Computed values

alpha-cristobalite germanium dioxide, (001) surface plane, 5.5 Å thick film by DFT (PBEsol) -> valence band maximum below the vacuum level 8.17 eV
trigonal ordered In0.5Ga0.5As (P3m1, trigonal) by DFT (PBE) -> volume 26.7 Å^3/atom
orthorhombic ordered Ga0.2Al0.8As (Imm2, orthorhombic), point defect Ge_As (next to 3 Al and 1 Ga), doped with 20% germanium by DFT (PBE) -> calculated widest band gap in the vicinity of the Fermi level 0.383 eV, calculated gap between the highest occupied and lowest unoccupied levels 0.000 eV
monoclinic GeSnSiN4 (Cm, monoclinic) by DFT (LDA) (remark: doubtful: it includes the strain energy of another functional's geometry) -> mixing energy relative to GeSi2N4 and GeSn2N4 in the R3m structure 60.05 meV/atom
HfZrS2Se2 (Pm), neutral Hf interstitial, 24-atom cell by r²SCAN+D3(BJ) -> largest host-atom relaxation distance 0.175 Å
PbSnS2 (R-3m), (11-20) surface, 6.3 Å film by DFT (PBE) -> WF 3.94 eV; vs experimental value: Sn0.5Pb0.5S (alloy, orthorhombic layered (SnS type), Pnma): work function 4.2 eV (film, (100) face, UPS)
monoclinic ordered GaAs0.75Sb0.25 (Cm, monoclinic) by DFT (PBEsol) -> separation of the closest pair of atoms 2.453 Å
monoclinic ordered Al0.625Ga0.375As0.5Sb0.5 (Pm, monoclinic) by DFT (r2SCAN) -> volume 26.1 Å^3/atom
orthorhombic ReMo2 (Fmmm, orthorhombic) by DFT (PBEsol) -> volume 15.1 Å^3/atom
rhombohedral AlGa5As3Sb3 (R3, rhombohedral) by MS2 -> DOS within ~0.4 eV of E_F 0.031 states/eV per atom
In2SiS (R3m), neutral S vacancy, 28-atom cell, from the pure elements by DFT (r2SCAN) (remark: doubtful: it includes the strain energy of another functional's geometry) -> E_form 2.12 eV
tantalum carbide (TaC), (001) thin film, ~11 Å thick, outermost Ta replaced by Nb by DFT (PBEsol) -> DOS within ~0.2 eV of E_F 0.337 states/eV per atom
Cu5Au, (001) thin film, ~13 Å thick ({111} of the parent cubic lattice), outermost Cu replaced by Zn by DFT (LDA) -> WF 4.66 eV
BaSi6N8 (Imm2), C substituting for N (site 1 of 3), 6.25% C by DFT (r2SCAN) -> lattice parameter a 7.972 Å, b lattice parameter 9.357 Å, lattice parameter c 4.874 Å, mean dopant–neighbour distance over the 3 closest atoms 1.816 Å, lattice volume change on a per-atom basis 1.212 %
rock-salt zinc oxide, (110) surface plane, 7.6 Å thick film by rigid-ion Morse (force field) -> surface formation energy 1.95 J/m2
orthorhombic ordered Zr0.5Ti0.5GeSi (F222, orthorhombic) by PET-OMAD-S (machine-learned potential) -> heat of formation -0.58 eV/atom
GaAlP2 (P3m1), (11-20) surface, 5.8 Å film by DFT (PBEsol) (remark: doubtful: it includes the strain energy of another functional's geometry) -> surface formation energy 0.93 J/m2
Sn4SSeTe2 (P2/m), neutral S-on-Se antisite, under -1.5% of biaxial strain in the (001) plane (on the ordered crystal's own axes), 32-atom cell, from the pure elements by DFT (r2SCAN) (remark: doubtful: it includes the strain energy of another functional's geometry) -> E_form 0.07 eV
hexagonal Ga4Ti5 (P6_3/mcm, hexagonal), point defect Hf_Ti (14-fold site), doped with 10% hafnium by DFT (LDA) -> DOS within ~0.4 eV of E_F 1.036 states/eV per atom
orthorhombic Al2GaSb2As (Imm2, orthorhombic) by DFT (r2SCAN) -> lattice parameter a 4.255 Å, b lattice parameter 12.74 Å, lattice parameter c 5.996 Å, crystallographic density D_x 4.518 g/cc, nearest-neighbor distance averaged over all atoms 2.536 Å, separation of the closest pair of atoms 2.462 Å
Ge2SSe (P21/m), sheet, 3 layers by rev-vdW-DF2 -> hole conductivity effective mass (directional harmonic mean) 0.692 m_e
orthorhombic niobium pentoxide (Nb2O5) (Pmmn, orthorhombic), (010) surface plane, 19.3 Å thick film by DFT (LDA) -> valence band maximum below the vacuum level 6.03 eV; vs experimental value: Nb2O5 (phase not stated): ionisation energy 7.79 eV
orthorhombic Si4CGe3 (Amm2, orthorhombic), point defect P_Ge (site 2 of 2), 1 in every 12 substituted by GFN1-xTB (tight binding) -> DOS within ~0.4 eV of E_F 0.120 states/eV per atom
rhombohedral NiCoSi4 (R-3m, rhombohedral) by MACE-MPA-0 (machine-learned potential) -> volume 13.1 Å^3/atom
BN (Cmc21), O substituting for N, under +1.6% of biaxial strain in the (11-20) plane, 1 in 16 by DFT (PBEsol) (remark: doubtful) -> max. atomic spin moment m_s 0.369 Bohr magnetons
manganese monoboride (MnB), (001) thin film, ~8 Å thick, outermost Mn replaced by Fe by DFT (r2SCAN) -> DOS within ~0.2 eV of E_F 0.392 states/eV per atom, spin polarisation near the Fermi level -17.21 %, max. atomic spin moment m_s 2.543 Bohr magnetons
hexagonal ordered W0.5Mo0.5STe (P-6m2, hexagonal), point defect Nb_Mo, 1 in every 4 substituted by PBE+D3(BJ) -> lattice parameter a 3.317 Å, lattice parameter c 12.81 Å, mean dopant–neighbour distance over the 6 closest atoms 2.469 Å, lattice volume change on a per-atom basis 0.089 %
Na3Bi (Fm-3m), Sb substituting for Bi, 1 in 8 by PBE+D3(BJ) (remark: doubtful: it includes the strain energy of another functional's geometry) -> substitutional energy -0.17 eV
SnSi2 (C2/m), (100) surface, 18.5 Å film, hydrogen-capped by SCAN -> electron affinity 3.88 eV
tetragonal Ti8Li3O16 (P-4m2, tetragonal), point defect Va_O^0 (site 4 of 4), 27-atom supercell, elemental reference states by MACE-MPA-0 (machine-learned potential) -> E_form 5.84 eV
tetragonal Pb3Si2C (I-4m2, tetragonal), (100) surface plane, 6.2 Å thick film by DFT (LDA) -> calculated E_gap 0.00 eV
BiPd (P63/mmc) by DFT (PBE) -> heat of formation -0.30 eV/atom